Calculated properties

Zr3Ag3Hg2 (space group Pmm2), at 4 GPa by GGA-PBEsol => volume 18.8 Å³/atom
hexagonal W$_{3}$HfC$_{2}$ (space group P6$_{3}$/mmc), under biaxial strain of -1% in the (0001) plane by vdW-DF-cx => volume 13.2 Å³/atom
Cs2TlBiCl6 (space group Fm-3m) by GGA-PBEsol => volume 36.1 Å³/atom
monoclinic TiSi$_{2}$O$_{6}$ (space group C2) by r²SCAN => volume 14.3 Å³/atom
orthorhombic Ti$_{3}$CN$_{2}$ (space group Immm), under biaxial strain of -1.2% in the (010) plane by MACE-MPA-0 (machine-learned potential) => volume 9.5 Å³/atom
hexagonal tantalum carbide (space group P6$_{3}$/mmc) by GGA-PBE => volume 13.2 Å³/atom; vs expt.: TaC (Fm-3m): volume = 11.04 Å³/atom (diffraction)
cubic ruthenium diselenide, under an applied pressure of 6 GPa by r²SCAN => volume 17.1 Å³/atom; vs expt.: RuSe2 (Pa-3) at ambient pressure: volume = 17.41 Å³/atom (diffraction)
trigonal SbB$_{2}$N$_{3}$ (space group P3m1) by rev-vdW-DF2 => volume 11.1 Å³/atom